Benchmark for ZrIrSn (P-62m)

### Lattice constant a
| source | value | notes |
|---|---|---|
| r2SCAN | 7.313 Å | calculated |
| lab | 7.32 Å | diffraction |

### Volume
| source | value | notes |
|---|---|---|
| HSE06 | 19.05 Å³/atom | calculated |
| PBEsol | 18.87 Å³/atom | calculated |
| r2SCAN | 19.28 Å³/atom | calculated |
| r2SCAN+SOC | 19.27 Å³/atom | calculated |
| PET-MAD-S 1.6 (machine-learned potential) | 19.22 Å³/atom | calculated |
| r2SCAN+rVV10 | 19.1 Å³/atom | calculated |
| PBE | 19.54 Å³/atom | calculated |
| lab | 18.88 Å³/atom | diffraction |

### Lattice constant c
| source | value | notes |
|---|---|---|
| r2SCAN | 3.746 Å | calculated |
| lab | 3.661 Å | diffraction |